Simulation summary

r2SCAN+D3(BJ)-ATM gives a molybdenum atom occupying a vanadium lattice site (Mo_V) in sulvanite (VCu₃S₄) (1 in 4) a calculated maximum gap around the Fermi energy of 1.022 eV and a calculated E_gap (HOMO-LUMO) of 0.000 eV. As measured, undoped VCu3S4 (P-43m) has a band gap of 1.3 eV (infrared absorption edge).
PBEsol+D3(BJ) predicts that a bismuth atom occupying a magnesium lattice site (Bi_Mg) in wurtzite magnesium telluride (No. 186) (1 in 18) has a calculated maximum gap around the Fermi energy of 1.107 eV and a calculated E_gap (HOMO-LUMO) of 0.368 eV. In the lab, undoped MgTe (β, wurtzite, P63mc) shows a band gap of 3.49 eV (direct).
DFT-r2SCAN gives a neutral gallium antisite on the cadmium site (Ga_Cd) in Ga₃InCd₂O₈ (No. 166) (28-atom cell) a calculated maximum gap around the Fermi energy of 1.505 eV and a calculated E_gap (HOMO-LUMO) of 0.000 eV.
DFT-PBEsol predicts that a neutral fluorine self-interstitial (Fᵢ) in VZrF₆ (No. 139) (32-atom cell) has a calculated maximum gap around the Fermi energy of 1.096 eV and a calculated E_gap (HOMO-LUMO) of 0.000 eV.
DFT-r2SCAN gives a selenium atom occupying a phosphorus lattice site (Se_P) (site 1 of 4) in SnCu₄P₁₀ (No. 160) (1 in 20) a calculated maximum gap around the Fermi energy of 0.503 eV and a calculated E_gap (HOMO-LUMO) of 0.000 eV.
r2SCAN0 gives NbPb₂ScO₆ (No. 38) a calculated maximum gap around the Fermi energy of 4.766 eV and a calculated E_gap (HOMO-LUMO) of 4.766 eV. As measured, NbPb2ScO6 (alloy, Pm-3m) has a band gap of 3.2 eV (optical absorption edge).
WC predicts that an aluminum atom occupying a titanium lattice site (Al_Ti) (site 2 of 2) in Ti₂ZrHfO₈ (No. 44) (25% Al) (remark: doubtful: the moment doesn't fit the electron count, so bands are partly filled on this k-mesh) has a calculated maximum gap around the Fermi energy of 2.174 eV and a calculated E_gap (HOMO-LUMO) of 0.000 eV.
PBE0@PBE gives Zn2SeTe (P-4m2) a calculated maximum gap around the Fermi energy of 2.583 eV and a calculated E_gap (HOMO-LUMO) of 2.583 eV. Experiment gives ZnSe0.5Te0.5 (alloy, F-43m) a band gap of 2.12 eV.
DFT-PBEsol gives a neutral lithium self-interstitial (Liᵢ) in AgLi₄F₅ (No. 12) (30-atom cell) a calculated maximum gap around the Fermi energy of 2.352 eV and a calculated E_gap (HOMO-LUMO) of 0.000 eV.
B3LYP predicts that CuAlTi2O6 (R3) has a calculated maximum gap around the Fermi energy of 2.528 eV and a calculated E_gap (HOMO-LUMO) of 2.528 eV.
DFT-PBE predicts that sodium ferrate (No. 63) has a calculated maximum gap around the Fermi energy of 0.634 eV and a calculated E_gap (HOMO-LUMO) of 0.634 eV.
HSE06@PBE gives a neutral nitrogen self-interstitial (Nᵢ) in ordered Ga₀.₂₅Al₀.₇₅N (No. 6) (32-atom cell) (remark: doubtful) a calculated maximum gap around the Fermi energy of 1.880 eV. In experiments on Ga0.25Al0.75N (alloy, wurtzite, P63mc), the band gap is 5.25 eV (film, 300 K, deep-UV photoluminescence).
DFT (LDA) gives a neutral oxygen interstitial defect (Oᵢ) in GeSi₁₁ (No. 25) (24-atom cell) a calculated maximum gap around the Fermi energy of 0.596 eV and a calculated E_gap (HOMO-LUMO) of 0.596 eV.
PBE+D3 predicts that an oxygen atom occupying a nitrogen lattice site (O_N) (site 1 of 4) in Mg₂GeSiN₄ (No. 7) (1 in 16) has a calculated maximum gap around the Fermi energy of 2.439 eV and a calculated E_gap (HOMO-LUMO) of 0.000 eV.
AM05 gives Bi substituting for Te in a sheet of GaTe (1 in 18) a calculated maximum gap around the Fermi energy of 1.360 eV and a calculated E_gap (HOMO-LUMO) of 0.000 eV.
PBE+D3(BJ) predicts that a phosphorus atom occupying a sulfur lattice site (P_S) (next to 3 Mo) in MoWS₂Se₂ (No. 156) (under -1.5% of biaxial strain in the (0001) plane, 1 in 8) has a calculated maximum gap around the Fermi energy of 0.450 eV and a calculated E_gap (HOMO-LUMO) of 0.000 eV. Measurements on MoWS2Se2 (alloy, P63/mmc) find an optical gap of 1.74 eV (nanostructure, UV-Vis absorbance).